Computed values

GGA-PBE run on LiNdAs2 [P4/nmm, No. 129] finished: atomic volume = 21.1 Å³ per atom
r²SCAN run on TiNiSb [F-43m, No. 216] finished: atomic volume = 17.2 Å³ per atom; vs measured: volume = 16.87 Å³/atom (diffraction)
r²SCAN run on SrCaPb [P-62m] finished: atomic volume = 35.9 Å³ per atom; vs measured: SrCaPb (Pnma): volume = 35.84 Å³/atom (diffraction)
r2SCAN+U+rVV10 run on 2H-BaCoO3 finished: atomic volume = 13.0 Å³ per atom; vs measured: BaCoO3 (P-6m2): volume = 13.11 Å³/atom (diffraction)
r²SCAN run on KC2N3 [R3, No. 146] finished: atomic volume = 13.1 Å³ per atom; vs measured: KC2N3 (P21/c): volume = 17.37 Å³/atom (diffraction)
GGA-PBE run on Cs2SnF6 [Fm-3m, No. 225] finished: atomic volume = 23.2 Å³ per atom
r2SCAN+rVV10 run on SbBrCl2 [P21/m, No. 11] finished: atomic volume = 30.7 Å³ per atom
r²SCAN run on K6Fe2Ge5As7 [Cm, No. 8] finished: atomic volume = 26.0 Å³ per atom